Calculations on the manganese cobalt silver antimonide Mn<sub>2</sub>CoAgSb<sub>2</sub> (space group R3m) (-3% uniaxial strain along [11-20], other dimensions held) with DFT (PBE) yield a net magnetization of 1.34 μ_B/atom.

Calculations on W4PBr (space group P4mm) (on the lattice of W4PI) with rev-vdW-DF2 yield a density of states within about 0.2 eV of the Fermi energy of 0.673 states/eV per atom.

With r2SCAN meta-GGA, we obtain for AlTaO<sub>4</sub> (aluminum tantalate) (space group Cmc2<sub>1</sub>) (at 10 GPa) a volume per atom of 11.2 Å^3/atom. When AlTaO4 (C2/m) at ambient pressure is measured, the volume is 11.73 Å³/atom (diffraction).

With PBE+D3, we obtain for Cs<sub>4</sub>SnPI<sub>3</sub> (space group P-6m2) (+1.5% uniaxial strain along [0001], other dimensions held) a σ<sub>uniaxial</sub> (tensile > 0) of 0.659 GPa.

With DFT (PBEsol), we obtain for Sn (tin) (space group Pm-3m) a volume per atom of 27.8 Å^3/atom. In the lab, Sn (I41/amd) shows a volume of 27.05 Å³/atom (diffraction).

Calculations on the gallium indium nitride GaIn<sub>5</sub>N<sub>6</sub> (space group Cm) with DFT (PBEsol) (remark: doubtful: it includes the strain energy of another functional's geometry) yield a heat of formation of -0.10 eV/atom.

Calculations on SrCaRu2O6 (space group I-42m) with WC yield a density of states within about 0.2 eV of the Fermi energy of 0.494 states/eV per atom, a spin polarisation near the Fermi level of -31.52 % and a highest spin moment of any atom of 0.968 μ_B.

Calculations on C54-titanium disilicide (+3.6% biaxial strain in the (001) plane) with MACE-MPA-0 (machine-learned potential) yield a strain energy E<sub>s</sub> of 30.30 meV per atom and an average in-plane stress (tensile positive) of 9.444 GPa.

Calculations on Al2Mo (space group P-3m1) with DFT (PBEsol) yield a frequency of the lowest Γ-point optical mode (negative values denote imaginary frequencies) of 70.38 cm⁻¹.

Calculations on tetragonal BTO with GW (G0W0 from PBE) yield a calculated E<sub>gap</sub> of 3.32 eV. In the lab, it shows a band gap of 3.3 eV (n-type).

With optB88-vdW, we obtain for the platinum palladium nickel silicide PtPd<sub>3</sub>Ni<sub>2</sub>Si<sub>3</sub> (space group Amm2) a density of states within about 0.2 eV of the Fermi energy of 0.214 states/eV per atom.

With SevenNet-0 (machine-learned potential), we obtain for the tungsten molybdenum chromium nitride W<sub>2</sub>MoCrN<sub>4</sub> (space group P-3m1) a volume per atom of 9.9 Å^3/atom.

With PBE+U, we obtain for Rb<sub>2</sub>CrSi<sub>3</sub>O<sub>9</sub> (space group P1) a volume per atom of 15.3 Å^3/atom.

With DFT (PBE), we obtain for HgSiNP (space group P3m1) a polycrystalline shear modulus in the Voigt-Reuss-Hill approximation of 42.67 GPa, an isotropic Young's modulus in the Voigt–Reuss–Hill (VRH) scheme of 110.0 GPa, an elastic constant C<sub>11</sub> of 139.5 GPa, an elastic constant C<sub>12</sub> of 51.24 GPa, an elastic constant C<sub>13</sub> of 48.97 GPa and an elastic constant C<sub>33</sub> of 222.4 GPa.

With PET-OMat-S (machine-learned potential), we obtain for half-Heusler yttrium platinum antimonide (+2% biaxial strain in the (001) plane, other dimensions held) a strain energy E<sub>s</sub> of 13.12 meV per atom and an average in-plane stress (tensile positive) of 4.112 GPa.

Calculations on the magnesium mercury lead sulfide MgHg<sub>2</sub>PbS<sub>4</sub> (space group P3m1) with MACE-MPA-0+D3(BJ) (machine-learned potential) (remark: without LO-TO splitting) yield a highest optical phonon frequency at Γ of 319 cm⁻¹.

With SevenNet-l3i5 (machine-learned potential), we obtain for the lead cadmium selenide PbCd<sub>2</sub>Se<sub>3</sub> (space group Imm2) a heat of formation of -0.55 eV/atom.

With DFT (PBEsol), we obtain for FeB<sub>2</sub> (iron diboride) (space group Pnma) (+1% biaxial strain in the (010) plane) a frequency of the lowest Γ-point optical mode (negative values denote imaginary frequencies) of 248.8 cm⁻¹.

Calculations on In<sub>2</sub>GaPAs<sub>2</sub> (space group I-4m2) with DFT-LDA (remark: doubtful) yield a polycrystalline shear modulus in the Voigt-Reuss-Hill approximation of 33.59 GPa, an isotropic Young's modulus in the Voigt–Reuss–Hill (VRH) scheme of 85.93 GPa, an elastic constant C<sub>11</sub> of 115.3 GPa, an elastic constant C<sub>12</sub> of 29.92 GPa, an elastic constant C<sub>13</sub> of 49.22 GPa and an elastic constant C<sub>33</sub> of 96.28 GPa.

With DFT (PBE), we obtain for the strontium nickel arsenide SrNi<sub>2</sub>As<sub>2</sub> (space group I4/mmm) (+1% biaxial strain in the (001) plane) a density of states within about 0.2 eV of the Fermi energy of 0.593 states/eV per atom, a strain energy E<sub>s</sub> of 0.790 meV per atom and an average in-plane stress (tensile positive) of 0.742 GPa.

Calculations on the tin lead silicide SnPbSi<sub>6</sub> (space group P-42m) (on the lattice of SnGeSi6) with r2SCAN meta-GGA yield a calculated E<sub>gap</sub> of 0.00 eV.

Calculations on ordered Mg<sub>0.125</sub>Zn<sub>0.875</sub>O (space group Pm) with DFT (PBE) yield a heat of formation of -1.55 eV/atom.

With DFT-LDA, we obtain for a sheet of WHfSTe3 (on the lattice of WMoSTe3) (remark: doubtful) a workfunction of 4.92 eV.

Calculations on ordered SnSe<sub>0.25</sub>S<sub>0.25</sub>Te<sub>0.5</sub> (space group P2/m) with DFT (PBE) yield a polycrystalline shear modulus in the Voigt-Reuss-Hill approximation of 29.62 GPa, an isotropic Young's modulus in the Voigt–Reuss–Hill (VRH) scheme of 73.08 GPa, a Voigt-Reuss-Hill Poisson ratio ν<sub>VRH</sub> of 0.234, a polycrystalline longitudinal sound velocity of 3.819 km/s, a transverse elastic wave velocity in the polycrystal of 2.252 km/s and a Debye temperature (elastic) of 239.4 K.